Calculated properties

DFT (PBE) gives the (010) face of GaSc2N3 (Immm) (4.5 Å slab) an EA of 2.56 eV.
DFT (PBEsol) gives Al3Sc4N7 (R-3m) an E_form of -1.72 eV atom⁻¹.
rev-vdW-DF2 gives Ge6SiC (P3m1) a D(E) averaged from about 0.4 eV below to about 0.4 eV above EF of 0.090 states/eV per atom.
HSE06@PBE predicts that θ-Al2O3 (C2/m) has a computed VBM–CBM gap of 6.18 eV. Experimentally, it has a band gap of 7.4 eV (θ).
rev-vdW-DF2 gives an atomically thin sheet of 2H-molybdenum(IV) telluride (P63/mmc) (1-layer slab) an ionisation energy of 4.99 eV. In the lab, MoTe2 (P63/mmc) shows an ionisation energy of 4.9 eV ((0001) face, photoemission).
r2SCAN meta-GGA predicts that the (11-20) face of Al2NP (R3m) (5.2 Å slab) has a computed VBM–CBM gap of 1.15 eV.
DFT (PBEsol) predicts that a neutral N interstitial in Pt (Fm-3m) (27-atom cell) has a D(E) averaged from about 0.4 eV below to about 0.4 eV above EF of 1.298 states/eV per atom.
PBE0 gives the H_i⁰ defect in boron nitride (P-6m2) (36 atoms/cell) a computed maximum bandgap in the neighbourhood of the Fermi energy of 4.889 eV and a computed ε(lowest unoccupied) − ε(highest occupied) of 0.000 eV. In experiments on undoped BN (P-6m2), the optical gap is 6.04 eV (deep-UV cryogenic micro-photoluminescence of the exciton).
DFT (PBEsol) predicts that a neutral Zn vacancy (site 3 of 4) in MgCdZn4O6 (P3m1) (36-atom cell, from the pure elements) (remark: doubtful: it includes the strain energy of another functional's geometry) has an energy of formation of 5.46 eV.
PET-OMAD-S+D3(BJ) (machine-learned potential) gives the (11-20) face of Al2GaAs3 (P3m1) (10.1 Å slab) a specific surface energy of 1.02 J m⁻².
RPBE predicts that the (11-20) face of cadmium tin diarsenide (R-3m) (7.9 Å slab) has a D(E) averaged from about 0.2 eV below to about 0.2 eV above EF of 0.453 states/eV per atom.
SevenNet-0 (machine-learned potential) predicts that the (11-20) face of Ga3InP4 (P3m1) (9.9 Å slab) has a specific surface energy of 0.55 J m⁻².
MACE-MPA-0 (machine-learned potential) predicts that V2Ta2CN3 (Fmm2) has an E_form of -0.75 eV atom⁻¹.
DFT (PBEsol) gives the V_O⁰ defect (next to 1 P) in Sc2AsPO8 (I-4m2) (pure-element reservoirs, 48-atom supercell) (remark: doubtful: it includes the strain energy of another functional's geometry) an energy of formation of 4.75 eV.
DFT (PBE) gives the (100) surface of VNbO4 (Imm2) (6.0 Å film) a mean NN distance of 1.845 Å, a slab thickness d between the centres of the outermost atoms of 5.229 Å and a shortest interatomic distance of 1.817 Å.
DFT (PBE) gives the (100) surface of WMoSi4 (C2/m) (15.7 Å film) a D(E) averaged from about 0.2 eV below to about 0.2 eV above EF of 0.311 states/eV per atom.